tetragonal SrPbW₂O₈ (I4̄) by PET-OMAD-S (machine-learned potential) → transverse speed of sound in a polycrystal 1.880 km/s, elastic Debye temperature 256.7 K
CuPt-ordered InGaP₂ (R3m) by GGA-PBEsol → transverse speed of sound in a polycrystal 2.978 km/s, elastic Debye temperature 348.4 K
monoclinic Ba₂Mg₄Sb₃As (Cm) by GGA-PBEsol → transverse speed of sound in a polycrystal 2.481 km/s, elastic Debye temperature 262.3 K
B3 ZnO, uniaxially strained by -2% along [001] by GGA-PBEsol → transverse speed of sound in a polycrystal 2.584 km/s, elastic Debye temperature 382.0 K; vs measured: unstrained ZnO (P63mc): transverse speed of sound 2.84 km/s (293 K); unstrained ZnO (wurtzite, P63mc): Debye temperature 416 K (calorimetric, low-temperature limit)
tetragonal CaMgS₂ (P4/mmm) by GGA-PBE → transverse speed of sound in a polycrystal 4.096 km/s, elastic Debye temperature 490.8 K
SnSi5 (I-4m2) by GGA-PBE → transverse speed of sound in a polycrystal 4.005 km/s, elastic Debye temperature 466.1 K
tetragonal SrCaTe₂ (P4/mmm) by LDA → transverse speed of sound in a polycrystal 2.269 km/s, elastic Debye temperature 234.6 K
cubic LuTiRu₂ (Fm3̄m) by PET-OMAD-S (machine-learned potential) → transverse speed of sound in a polycrystal 2.326 km/s, elastic Debye temperature 309.7 K
CaCdC2O6 (R-3) by PET-OMAD-S (machine-learned potential) → transverse speed of sound in a polycrystal 2.918 km/s, elastic Debye temperature 428.5 K
cubic Ba₄Te₃S (Pm3̄m) by GGA-PBEsol → transverse speed of sound in a polycrystal 1.955 km/s, elastic Debye temperature 189.9 K
β-Mg₂Si, uniaxially strained by +3% along [001] by GGA-PBEsol → transverse speed of sound in a polycrystal 4.609 km/s, elastic Debye temperature 543.9 K; vs measured: unstrained Mg2Si (Fm-3m): Debye temperature 578 K (from elastic constants, from measured elastic constants)
wurtzite ZnS (P63mc), started as wurtzite by GGA-PBEsol → transverse speed of sound in a polycrystal 2.835 km/s, elastic Debye temperature 352.3 K; vs measured: ZnS (F-43m): transverse speed of sound 2.78 km/s (from the shear modulus and density); ZnS (zincblende, F-43m): Debye temperature 315 K
wurtzite SiGe (P6₃mc), ε_biax = -1.6% in the (0001) plane by GGA-PBEsol → transverse speed of sound in a polycrystal 3.795 km/s, elastic Debye temperature 456.8 K
cubic TaTi₃C₄ (Pm3̄m) by GGA-PBE → transverse speed of sound in a polycrystal 5.132 km/s, elastic Debye temperature 771.9 K
cristobalite-type BPO4 (I-4), +1.5% biaxial strain in the (001) plane by GGA-PBEsol → transverse speed of sound in a polycrystal 4.662 km/s, elastic Debye temperature 684.6 K
rhombohedral HfTi₂B₆ (R3̄m) by GGA-PBEsol → transverse speed of sound in a polycrystal 6.079 km/s, elastic Debye temperature 957.7 K
rhombohedral AlBAs₂ (R3m) by GGA-PBEsol → transverse speed of sound in a polycrystal 3.737 km/s, elastic Debye temperature 468.7 K
monoclinic NaLi₂Co₃O₆ (C2/m) by GGA-PBEsol → transverse speed of sound in a polycrystal 4.228 km/s, elastic Debye temperature 687.2 K
tetragonal Zn₂TeSe (P4̄m2) by PET-OMAD-S (machine-learned potential) → transverse speed of sound in a polycrystal 2.136 km/s, elastic Debye temperature 242.5 K
InAlPAs (P3m1), -0.75% biaxial strain in the (0001) plane by GGA-PBEsol → transverse speed of sound in a polycrystal 2.819 km/s, elastic Debye temperature 325.8 K
cubic Ta₃TiC₄ (Pm3̄m) by PET-OMAD-S (machine-learned potential) → transverse speed of sound in a polycrystal 3.652 km/s, elastic Debye temperature 548.6 K
tetragonal B₂NAs (P4̄m2), ε_biax = +1% in the (100) plane by GGA-PBEsol → transverse speed of sound in a polycrystal 5.931 km/s, elastic Debye temperature 912.9 K
Sm-type Li by GGA-PBEsol → transverse speed of sound in a polycrystal 2.947 km/s, elastic Debye temperature 362.4 K; vs measured: Li (bcc, Im-3m): Debye temperature 344 K; Li (phase not stated): transverse speed of sound 2820 m/s (83 K)
monoclinic Mg₆BiSb₃ (Cm) by GGA-PBEsol → transverse speed of sound in a polycrystal 2.020 km/s, elastic Debye temperature 226.5 K
tetragonal Li₂InGaTe₄ (I4̄) by PET-OMAD-S (machine-learned potential) → transverse speed of sound in a polycrystal 1.571 km/s, elastic Debye temperature 166.7 K
tetragonal InBN₂ (P4̄m2), ε_biax = +1% in the (001) plane by GGA-PBEsol → transverse speed of sound in a polycrystal 4.193 km/s, elastic Debye temperature 645.0 K
trigonal Ga₂AlAs₃ (P3m1) by GGA-PBEsol → transverse speed of sound in a polycrystal 2.972 km/s, elastic Debye temperature 346.7 K
trigonal GeSi₃ (P3m1), ε_biax = -2% in the (0001) plane by GGA-PBEsol → transverse speed of sound in a polycrystal 4.292 km/s, elastic Debye temperature 523.3 K
tetragonal LiCuGa₂Te₄ (I4̄) by PET-OMAD-S (machine-learned potential) → transverse speed of sound in a polycrystal 1.803 km/s, elastic Debye temperature 198.1 K
monoclinic Cu₃InGa₂O₆ (C2/m) by GGA-PBEsol → transverse speed of sound in a polycrystal 2.873 km/s, elastic Debye temperature 422.3 K
cubic Cs₃RbI₄ (Pm3̄m) by PET-OMAD-S (machine-learned potential) → transverse speed of sound in a polycrystal 1.024 km/s, elastic Debye temperature 90.28 K
cubic FeAg₃ (Pm3̄m) by EAM (force field) (remark: not the ground state) → transverse speed of sound in a polycrystal 2.176 km/s, elastic Debye temperature 288.7 K